First-principles data

compound  space group  method  result  measured
TaIrZn  Imm2, orthorhombic  PBEsol  bulk modulus B 238 GPa  -
NbIr  Cmmm, orthorhombic  HSE12s  average volume per atom 15.6 Å^3/atom  NbIr (P4/mmm): volume = 15.65 Å³/atom (diffraction)
Ti2GaN  R3m, rhombohedral  HSE06  average volume per atom 12.8 Å^3/atom  -
Cu2SnS3  Cc, monoclinic  HSE06  calculated Eg^dir 0.787 eV  -